Calculated properties

formula	symmetry	case	experiment	functional	remark	ionization energy [eV]
oldhamite (CaS)	-	(1 0 0) surface	-	r2SCAN	-	5.07
cubic Ba₂AuBi(1 1 1)	Fm-3m	-	-	r2SCAN	-	2.89
6H-Ba₃Cr₂MoO₉(11-20)	-	-	-	r2SCAN	-	4.67
Mn3(AsO4)2	P21/c	(011) surface	-	r2SCAN+U	-	6.33
cubic Ga₄GeS₄(1 1 1)	Pa-3	-	-	r2SCAN	-	6.03
monoclinic HfSi₂O₆(1 1 0)	C2/c	-	-	r2SCAN	-	7.21
tetragonal BaAl₂H₈(1 0 0)	P4/mnc	-	-	r2SCAN	-	5.71
cubic PoO₂(3 1 1)	Fm-3m	-	-	r2SCAN	-	5.56
Ag3PSe4	Pmn21	(010) surface	-	r2SCAN	-	5.28
orthorhombic Bi₂SiO₅(3 1 0)	Cmc2₁	-	-	r2SCAN	-	6.10
trigonal CaMg₂As₂(10-11)	P-3m1	-	-	r2SCAN	-	3.99
orthorhombic Ba₃AlSb₃(0 0 1)	Cmce	-	-	r2SCAN	-	3.30
tetragonal Sr₃SiO₅(1 0 1)	I4/mcm	-	-	r2SCAN	-	4.43
rock-salt MnTe(1 0 0)	-	-	MnTe (P63mc): ionisation energy = 5 eV (film, UPS work function plus XPS valence-band maximum)	r2SCAN	-	4.59
monoclinic Al₂Se₃(0 1 0)	Cc	-	-	r2SCAN	-	5.91
orthorhombic Ba₂MgP₂(1 3 0)	Cmc2₁	-	-	r2SCAN+rVV10	-	3.17
monazite-type LaAsO4	P21/c	(011) surface	-	r2SCAN	-	7.40
monoclinic BaSrSiO₄(1 0 -1)	P2₁/m	-	-	r2SCAN+rVV10	-	4.18
tetragonal Ba₂TeF₂(1 0 3)	I4/mmm	-	-	r2SCAN	-	3.39
TlPt2S3	P-3m1	(0001) surface	-	r2SCAN	-	5.20
Tb3CuSnS7	P63	(10-10) surface	-	r2SCAN	4f levels left out	5.80
ScSbTe3	Pnma	(001) surface	-	r2SCAN	-	5.13
monoclinic CuP₂(1 0 0)	P2₁/c	-	-	r2SCAN	-	4.23
HfZrO4	P-1	(1-11) surface	-	r2SCAN+rVV10	-	6.90
orthorhombic LiAgF₃(0 2 1)	Cmmm	-	-	r2SCAN	-	6.73
Ca(PF6)2	P-4m2	(001) surface	-	r2SCAN+rVV10	-	10.85
orthorhombic ordered Cd₀.₈Zn₀.₂Se(5 1 0)	Cmc2₁	-	-	r2SCAN+rVV10	-	5.94
rhombohedral MgPtO₃(0001)	R-3	-	-	r2SCAN	-	5.85
orthorhombic ZnBeO₂(1 0 0)	Pna2₁	-	-	r2SCAN	-	6.43
α-Bi₂Te₃(0001)	-	-	Bi2Te3 (R-3m): ionisation energy = 5.3 eV (photoemission threshold)	r2SCAN+rVV10	-	5.66
tetragonal CrTaO₄(1 0 0)	I4₁md	-	-	r2SCAN	-	6.49
rhombohedral K₃Cu₃As₂(0001)	R-3m	-	-	r2SCAN+rVV10	-	2.26